DFT results

intermetallic TiNiCu (I4mm), (110) surface plane, 4.4 Å thick
functional: DFT (PBEsol)
DOS within ~0.2 eV of EF: 0.909 states/eV per atom

gallium aluminum oxide Ga3AlO6 (R3)
functional: PBE0@PBE
calculated E_gap: 5.86 eV
experimental value: Al0.5Ga1.5O3 (alloy, monoclinic beta, C2/m): band gap = 5.15 eV (film, XPS energy loss onset)